Calculated properties

Compound, Symmetry, System, experiment, Functional, Remark, Result
MoF3, C2/m, -, -, r2SCAN+rVV10, -, net magnetization 0.00 μB/atom
LiMoO2, "R-3m, rhombohedral", "temperature: 300, grain: 20", -, Boltzmann equation in r2SCAN+U, -, r2SCAN+U BTE mode-averaged phonon linewidth normalized by frequency at room temperature 3.64 %; wave-like tunneling fraction of the lattice thermal conductivity at room temperature from the Boltzmann transport equation with r2SCAN+U 4.46 %
Ni2Al3Ge, "Pnma, orthorhombic", -, -, r²SCAN, -, cell volume per atom 14.7 Å3/atom
Sc3IrSe3, "Pm-3m, cubic", -, -, r²SCAN, -, K0 88 GPa
Al2SeS2, "R3m, rhombohedral", -, -, HSE06+D3, -, net magnetization 0.00 μB/atom
diaspore (AlO(OH)), "Pnma, orthorhombic", -, density 3.4 g/cm³ (diaspore), r²SCAN, -, crystallographic density Dx 3.38 g/cc; E_compound − E_competing phases -21 meV/atom; E_coh 5.40 eV per atom
La3AlO, "Pm-3m, cubic", -, -, r²SCAN, -, K0 71 GPa
La3YSi8, "P6/mmm, hexagonal", -, -, r²SCAN, -, cell volume per atom 21.1 Å3/atom
SrZnO2, "Pnma, orthorhombic", -, "SrZnO2 (Pnma): band gap 3.95 eV (nanostructure, optical absorption edge)", HSE06, -, calculated energy band gap 3.84 eV
PoSe3, Cmcm, (010) surface, -, r2SCAN+rVV10, -, surface energy γ 0.20 J m⁻²
OF, C2, -, -, r2SCAN+rVV10, -, cell volume per atom 13.6 Å3/atom
MgTiMoO6, "R3, rhombohedral", -, -, r2SCANh, -, calculated smallest direct gap 3.92 eV; calculated E_gap with SO coupling 3.77 eV; crystallographic density Dx 4.27 g/cc; E_compound − E_competing phases 112 meV/atom
NiAs2O6, "P-31m, trigonal", -, -, r2SCAN+U+rVV10, -, formation enthalpy -1.42 eV per atom
Sc2S3, "Fddd, orthorhombic", start: r²SCAN, band gap 2.8 eV, G0W0 from r2SCAN, -, minimum direct band gap Eg (G0W0 on r2SCAN) 2.45 eV; minimum direct gap minus fundamental gap from G0W0 on top of r2SCAN 0.03 eV
L21 DyCu2In, -, compare: mixture, -, RPBE against the same mixture, -, RPBE reaction energy for formation from the competing phases 22 meV/atom
BeCdSn2P4, "I-4, tetragonal", -, -, r²SCAN, -, formation enthalpy -0.21 eV per atom
(0001)-oriented AlSi2As surface, "R3m, rhombohedral", -, -, r²SCAN, may be polar, surface energy γ 1.22 J m⁻²
AgAu2Ge2Si3P6, "I-42m, tetragonal", "temperature: 900, bands: hse06, carriers: holes, doping: 19", -, strained cells' stresses (r2SCAN), -, longitudinal (P-wave) modulus fed into AMSET 151 GPa
CuAg2Zn3, "P4/mmm, tetragonal", -, -, r²SCAN, -, formation enthalpy -0.05 eV per atom
(101)-oriented SOF2 surface, "Pca2_1, orthorhombic", -, -, r2SCAN+rVV10, -, surface energy γ 0.23 J m⁻²
Na5Cu7O6, "Immm, orthorhombic", -, -, HSE06, -, cell volume per atom 15.0 Å3/atom
LiAl2TaN4, "Pmn2_1, orthorhombic", -, -, r²SCAN, -, "maximum thickness-mode coupling k_t² for longitudinal bulk acoustic waves 8.8 %; maximum longitudinal piezoelectric strain coefficient 9.4 pC/N; e33,max 1.37 C m⁻²; maximum effective transverse piezoelectric coefficient e31,f 0.95 C m⁻²; maximum longitudinal piezoelectric voltage coefficient 85.9 mV m/N; (e31,f²/ε)_max 8.8 GPa"
Pr2Pt2O7, Fd-3m, temperature: 300, -, HSE06, -, "κL,c (300 K, BTE, HSE06) 13.81 W m⁻¹ K⁻¹"
Ba3GeO4, "Pmn2_1, orthorhombic", -, -, the Bethe-Salpeter equation (on r2SCAN's bands), -, lowest singlet exciton binding energy from the Bethe–Salpeter equation 0.608 eV; energy of the lowest singlet exciton relative to the lowest triplet 770.2 meV; polarization-maximized oscillator strength of the lowest bright excitonic transition 9.4 per nm³; first bright exciton's total oscillator strength 3.14 per nm³; splitting between the lowest singlet and the first non-dark singlet 0.000 meV; splitting between the lowest singlet and the lowest bright exciton 0.000 meV
(100)-oriented PdHgAs surface, "I4/mmm, tetragonal", -, -, PBEsol, -, work function Φ 4.79 eV
SrGe8, "P-3m1, trigonal", -, -, HSE06, -, net magnetization 0.00 μB/atom
Na2LiMnF5, Ima2, -, -, r2SCAN+U, -, formation enthalpy -2.97 eV per atom
MgBr2, "P4_2/mnm, tetragonal", -, -, HSE06, -, net magnetization 0.00 μB/atom
CaZnSnP2, "P6_3mc, hexagonal", -, -, HSE06, -, calculated smallest direct gap 1.14 eV
RhO2, P42/mnm, -, -, r²SCAN, -, ratio of the two largest principal plasma energies (smaller/larger) 1; solar absorptivity of a planar surface 64 %; luminous transmittance in daylight (20 nm film) 37 %
LaMnB4, Cmmm, (010) surface, -, r²SCAN, -, surface energy γ 2.07 J m⁻²
Sc2Mo3GeB2, "I-42m, tetragonal", -, -, r²SCAN, -, net magnetization 0.00 μB/atom